Calculated properties

[DFT (LDA)] 1T-PtSe2 in P-3m1, sheet, 2 layers (remark: doubtful: the gap is so narrow that the bands may be crossed or inverted): calculated band gap = 0.1 eV; vs expt.: PtSe2 (layered 1T, P-3m1): band gap 0.6 eV (few layers, 2 layers, scanning tunneling spectroscopy)
[DFT-PBEsol] KHg2 in Imma, (110) surface, 6.5 Å film (remark: doubtful): electron work function = 2.8 eV
[DFT (LDA)] InGaSbAs in R3m, rhombohedral, (11-20) facet, thickness t = 8.6 Å: IP = 4.9 eV
[MACE-MPA-0 (machine-learned potential)] Mo₄ReS₁₀ in Cm, monoclinic, two-dimensional structure, 1-layer slab (remark: doubtful: it includes the strain energy of another functional's geometry): formation enthalpy = -0.8 eV per atom
[DFT-PBE] CaGaGeH in P3m1, trigonal, (11-20) facet, thickness t = 6.2 Å: IP = 4.1 eV
[DFT-HSE06] NaHS in P2₁/m, monoclinic, (010) facet, thickness t = 9.0 Å: calculated minimum direct energy gap = 4.236 eV
[HSEsol] ordered Mg₀.₅Cd₀.₅Se in P3m1, trigonal: calculated minimum direct energy gap = 2.135 eV
[optB88-vdW] NbB₂ in Cmmm, orthorhombic: calculated band gap = 0.0 eV; vs expt.: NbB2 (P6/mmm): band gap 0 eV (a metal, no gap)
[DFT-PBEsol] ordered Mo₀.₇₅W₀.₂₅Te₂, two-dimensional structure: EA = 3.7 eV
[DFT (LDA)] Fe₂CoNi in P4/mmm, tetragonal: density of states N(E) averaged over approximately EF ± 0.4 eV = 1.177 states/eV per atom, spin polarisation in the vicinity of the Fermi level = -70.60 %, largest on-site spin moment = 2.755 μB
[PET-OMAD-S (machine-learned potential)] AgBa₃N in P6₃/mmc, hexagonal: second-order elastic constant C11 = 43.96 GPa, second-order elastic constant C12 = 19.76 GPa, second-order elastic constant C13 = 6.71 GPa, second-order elastic constant C33 = 54.21 GPa, second-order elastic constant C44 = -3.67 GPa, Γ-point frequency of the computational cell's topmost phonon branch = 412.0 cm-1
[PBE+D3(BJ)] α-Ga2O3 in R-3c, (0001) surface, 4.5 Å film (remark: doubtful: it includes the strain energy of another functional's geometry): surface energy = 1.4 J m⁻²
[DFT-PBEsol] GaAlPN in Pmm2, orthorhombic, neutral Alᵢ center, 32-atom supercell, elemental reference states: defect formation energy = 1.7 eV
[DFT-PBEsol] TaWC in P3m1, trigonal: unit-cell parameter a = 3.073 Å, c-axis length = 4.739 Å
[rSCAN] LiCo3Fe3Si3Ge in R3m (remark: doubtful: it includes the strain energy of another functional's geometry): LiCo₃Fe₃Ge₄–LiCo₃Fe₃Si₄ mixing energy (R3m endmembers as reference) = 4.258 meV/atom
[DFT-PBE] ordered Hf₀.₅Zr₀.₅O₂ in I4₁/a, tetragonal, (110) facet, thickness t = 5.4 Å: average nearest-neighbor distance = 2.064 Å, film thickness t from the outermost nuclear positions = 4.785 Å, min. internuclear distance = 1.953 Å